We ran MACE-MPA-0+D3(BJ) (machine-learned potential) on orthorhombic TiZrMg<sub>2</sub>O<sub>6</sub> [#25] and found that its average volume per atom is 14 A^3/atom.
We ran PET-OMat-S (machine-learned potential) on monoclinic HfSi<sub>4</sub>Ge<sub>5</sub> [#8] (remark: without LO-TO splitting) and found that its highest phonon wavenumber at q = 0 (without LO–TO splitting) is 448 cm-1.
When a sheet of molybdenum(IV) selenide (in-plane strain: +1%, biaxial) is calculated with DFT (PBEsol), the electron affinity (EA) is 3.9 eV.
We ran GW (G₀W₀@PBE) on trigonal InScYN<sub>3</sub> [#156] and found that its calculated electronic band gap is 2.0 eV.
We ran r2SCAN meta-GGA on rhombohedral Pb<sub>2</sub>CGe [#160] and found that its density of states within about 0.2 eV of the Fermi energy is 0.379 states/eV per atom and its avg. Fermi velocity v<sub>F</sub> is 9.088 10⁵ m/s.
When cubic double perovskite strontium chromium rhenium oxide is calculated with PBE+U, the lattice constant a is 7.925 Å. Measurements on it find a = 7.815 Å (powder, X-ray diffraction).
When trigonal MgGeSe<sub>2</sub> [#156] is calculated with DFT (PBE), the density ρ is 3.963 g/cc, the average nearest-neighbor distance is 2.679 Å, the lattice constant a is 4.669 Å, the lattice parameter c is 5.656 Å and the average Ge-site bond length (4 nearest neighbors) is 2.688 Å.
When trigonal AlGaNAs [#156] is calculated with PET-OMat-S (machine-learned potential), the average volume per atom is 17 A^3/atom.
When rhombohedral CsKH<sub>6</sub>SnO<sub>6</sub> [#146] ((0001) in-plane biaxial strain of +2%) is calculated with HSE06@PBE, the calculated electronic band gap is 5.4 eV.
We ran r2SCAN meta-GGA on orthorhombic VNb<sub>3</sub>O<sub>8</sub> [#65] (-2% uniaxial strain parallel to [010]) (remark: not the ground state) and found that its magnetic moment is 0.3 μ_B/atom.
We ran WC on orthorhombic Nb<sub>3</sub>TaP<sub>4</sub> [#25] and found that its average volume per atom is 16 A^3/atom.
When Ga3P2N [Cc] (-2.4% uniaxial strain along [010]) is calculated with SevenNet-l3i5 (machine-learned potential), the E(ε) − E(0) is 3.384 meV atom⁻¹ and the longitudinal stress in uniaxial tension (+) or compression (−) is -2.602 GPa.
We ran r2SCAN meta-GGA on PtCuAsS2 [Cmc21] (+2.4% uniaxial strain along [010], other dimensions held) and found that its E(ε) − E(0) is 5.619 meV atom⁻¹ and its longitudinal stress in uniaxial tension (+) or compression (−) is 4.159 GPa.
When Os4GeSi3 [R3] (+1.5% biaxial strain in the (11-20) plane) is calculated with mBJ (remark: doubtful), the directionally averaged hole effective mass (harmonic mean) is 0.845 m_0.
We ran DFT (PBE) on rhombohedral Ga<sub>5</sub>In<sub>2</sub>P<sub>7</sub> [#160] and found that its average volume per atom is 23 A^3/atom.
When trigonal Zn<sub>4</sub>Se<sub>3</sub>Te [#156] is calculated with DFT (PBEsol), the E<sub>form</sub> is -0.6 eV atom⁻¹.
When monoclinic NiNaSe<sub>2</sub> [#15] ((001) in-plane biaxial strain of -1%) is calculated with PET-OMat-S (machine-learned potential) (remark: doubtful: it relaxed to a cell whose proportions differ from the given one's by over 8%), the average volume per atom is 21 A^3/atom.
We ran DFT (PBE) on a sheet of ScGe<sub>2</sub>SbS<sub>5</sub> (in-plane strain: +1%, biaxial) and found that its electron effective mass m* is 1.33 m_0.
We ran DFT (PBE) on MgCuO2 [Cm] and found that its E<sub>form</sub> is -1.5 eV atom⁻¹.
When trigonal In<sub>3</sub>ScO<sub>6</sub> [#164] is calculated with DFT (PBEsol), the E<sub>form</sub> is -2.1 eV atom⁻¹.
When trigonal InAuTe<sub>2</sub> [#156] is calculated with r2SCAN meta-GGA, the density of states within about 0.2 eV of the Fermi energy is 0.194 states/eV per atom.
When tetragonal GaAlB<sub>2</sub>As<sub>4</sub> [#111] is calculated with MACE-MPA-0 (machine-learned potential), the average volume per atom is 19 A^3/atom.
When tetragonal Al<sub>5</sub>Cu<sub>3</sub>Ru<sub>2</sub> [#123] is calculated with r2SCAN meta-GGA (remark: doubtful: the k-mesh, or the interpolation on it, may be too coarse), the density of states within about 0.2 eV of the Fermi energy is 0.222 states/eV per atom.
We ran GW (G₀W₀@PBE) on InAlSb2 [R3m] (-1% uniaxial strain along [0001]) and found that its calculated electronic band gap is 0.9 eV.